We ran rev-vdW-DF2 on SnSi5Ge6 (Cm) (+1% uniaxial strain along [010]) and found that its theoretical band gap is 0.35 eV.
When diamond (C) (+3% biaxial strain in the (001) plane) is calculated with DFT-HSE06, the theoretical minimum direct band gap is 6.205 eV. In the lab, unstrained C (diamond, Fd-3m) shows a smallest direct gap of 7.3 eV.
We ran DFT-r2SCAN on TiMoAl6 (C2/m) and found that its cell volume per atom is 15.1 Å3/atom.
When SnSi6Ge7 (R3) (+0.8% biaxial strain in the (0001) plane) is calculated with SCAN, the conduction-band effective mass is 0.14 m0.
We ran PBE+D3(BJ) on ordered In0.75Ga0.25Te0.5Se0.5 (P3m1) (-2.4% biaxial strain in the (0001) plane) (remark: doubtful: the gap is so narrow that the bands may be inverted) and found that its hole effective mass (harmonic mean over directions) is 0.208 m0.
When Ba3RhNbO7 (I4mm) (+2.4% biaxial strain in the (100) plane) is calculated with WC (remark: doubtful), the N(E) within ~0.4 eV of EF is 0.230 states/eV per atom.
We ran rSCAN on MoSnS4 (Cmmm) (remark: doubtful: it includes the strain energy of another functional's geometry) and found that its formation enthalpy is -0.38 eV per atom.
When hcp Cu is calculated with DFT-r2SCAN, the C13 is 99.99 GPa, the C33 is 285.8 GPa, the C44 is 45.52 GPa, the Poisson's ratio (Hill) is 0.350, the longitudinal wave velocity of the polycrystalline aggregate is 5.045 km s⁻¹ and the transverse acoustic velocity vT in polycrystalline form is 2.421 km s⁻¹. Experimentally, Cu (Fm-3m) has a Poisson's ratio of 0.33 (polycrystal, cast), a longitudinal speed of sound of 4600 m/s (293 K) and a transverse speed of sound of 2325 m/s (293 K).
We ran DFT-r2SCAN on Ca3Hf3Cd2C2 (P-4m2) (+3% biaxial strain in the (001) plane) and found that its strain energy per atom is 17.92 meV per atom and its average in-plane stress (σxx + σyy)/2 (tensile > 0) is 4.352 GPa.
When ZnNi2O4 (Fd-3m) (spins ferromagnetic) is calculated with DFT-r2SCAN, the N(E) within ~0.4 eV of EF is 0.449 states/eV per atom, the spin polarisation near the Fermi level is 99.92 % and the maximum site-projected spin moment is 0.980 Bohr magnetons.
We ran rev-vdW-DF2 on TiMoTe4 (P-6m2) (+2% uniaxial strain along [1-100]) and found that its cell volume per atom is 26.3 Å3/atom.
When monoclinic CaC2-II is calculated with DFT-r2SCAN, the total energy with respect to the R-3m structure is -52.08 meV per atom.
We ran DFT-r2SCAN on TaSiC2 (P63mc) and found that its C33 is 350.6 GPa and its C44 is 81.91 GPa.
We ran r2SCAN+rVV10 on ZrVN2 (P-6m2) and found that its N(E) within ~0.2 eV of EF is 0.476 states/eV per atom.
When ordered Sn0.1Si0.4Ge0.5 (I-4m2) is calculated with PET-MAD-S 1.6 (machine-learned potential), the lowest optical phonon frequency at Γ (imaginary shown as negative) is 57.07 cm⁻¹.
When orthorhombic LaLuO3 (+2% uniaxial strain along [001]) is calculated with MACE-MPA-0+D3(BJ) (machine-learned potential), the strain energy per atom is 3.287 meV per atom and the σ_uniaxial (tensile > 0) is 3.719 GPa.
When ZnRuP2 (R3m) is calculated with DFT-PBE, the N(E) within ~0.2 eV of EF is 0.702 states/eV per atom and the mean magnitude of the group velocity on the Fermi surface is 3.840 10⁵ m/s.
When MnNi3 (P-6m2) is calculated with DFT (LDA), the cell volume per atom is 10.0 Å3/atom. In experiments on MnNi3 (Pm-3m), the volume is 11.60 Å³/atom (diffraction).
When WGeSi (Cmcm) (+2% biaxial strain in the (010) plane) is calculated with DFT-r2SCAN (remark: doubtful), the N(E) within ~0.2 eV of EF is 0.107 states/eV per atom.
We ran DFT-r2SCAN on NbMo3N4 (P-6m2) (+2% biaxial strain in the (10-10) plane) and found that its cell length c is 11.66 Å, its density is 8.625 g/cm3, its ⟨dNN⟩ is 2.174 Å, its smallest first-neighbour distance of nitrogen is 2.136 Å, its longest N bond length in the first coordination shell is 2.282 Å and its εzz (z normal to the (10-10) plane) is -1.260 %.
We ran DFT-HSE06 on Sc5AlN6 (Cm) and found that its theoretical band gap is 1.78 eV.
We ran LAK on ordered Ti0.75Hf0.25 (P63/mmc) and found that its theoretical band gap is 0.00 eV.
When Ti2N2O (Cmc21) is calculated with DFT-PBE, the conduction-band effective mass is 0.95 m0.
We ran DFT-PBEsol on a 2D form of ordered AsSeBr0.25Cl0.25I0.5 (+2.25% uniaxial strain along a shortest lattice vector) and found that its hole effective mass (harmonic mean over directions) is 1.156 m0, its strain energy per atom is 2.510 meV per atom and its uniaxial stress (tension positive) is 1.194 N/m.
We ran DFT-r2SCAN on anatase TiO2 (I41/amd) and found that its conduction-band effective mass is 0.62 m0. When it is measured, the electron mass is 1 m_e (anatase, smallest effective mass, slightly oxygen-deficient).
When RbLuSe2 (R-3m) (+3% uniaxial strain along [0001]) is calculated with SevenNet-0+D3(BJ) (machine-learned potential), the strain energy per atom is 4.842 meV per atom and the σ_uniaxial (tensile > 0) is 1.792 GPa.
We ran PBE+D3(BJ) on t-Se (+1.5% uniaxial strain along [11-20]) and found that its mean ε_trans is -0.352 %.
We ran DFT-PBE on ordered MnSe0.5Te0.5 (P-6m2) and found that its maximum site-projected spin moment is 4.007 Bohr magnetons.
When Sn3P4 (P63/m) is calculated with DFT (LDA), the cell volume per atom is 27.9 Å3/atom.
When MgZnHf2O6 (R3) (-2.4% biaxial strain in the (0001) plane) is calculated with GLLB-SC (remark: doubtful), the hole effective mass (harmonic mean over directions) is 2.212 m0.
When Cu2InScO4 (P-3m1) is calculated with DFT-PBEsol, the formation enthalpy is -1.80 eV per atom.
We ran DFT-r2SCAN on In8P3As5 (Amm2) and found that its cell volume per atom is 27.4 Å3/atom.